{"formula": "ScNb₂Mg", "sg": "P4/mmm", "xc": "LDA (VWN)", "calculated band gap [eV]": 0.00}
{"formula": "B1 LaN", "xc": "r2SCANh", "calculated band gap [eV]": 0.78}
{"formula": "TlAsF₆", "sg": "R3̄", "case": "-1.5% (112̄0) biaxial strain", "xc": "GW (G₀W₀@PBEsol)", "calculated band gap [eV]": 8.57}
{"formula": "PbBrI", "sg": "P2₁/m", "case": "+1% (100) biaxial strain", "xc": "DFT (r2SCAN)", "calculated band gap [eV]": 2.80}
{"formula": "YInCu2O4", "sg": "P2/m", "xc": "vdW-DF-cx", "calculated band gap [eV]": 1.33}
{"formula": "Ru₂CuAl₃", "sg": "P3m1", "case": "constrained to the Ag₂CuAl₃ lattice", "xc": "DFT (LDA)", "calculated band gap [eV]": 0.00}
{"formula": "grumiplucite (HgBi₂S₄)", "sg": "C2/m", "xc": "r2SCAN50", "calculated band gap [eV]": 4.17, "experimental value": "band gap 1.41 eV (powder, diffuse reflectance)"}
{"formula": "HfTiSe2Te2", "sg": "P3m1", "case": "-2% biaxial strain in the (0001) plane", "xc": "optB88-vdW", "calculated band gap [eV]": 0.00}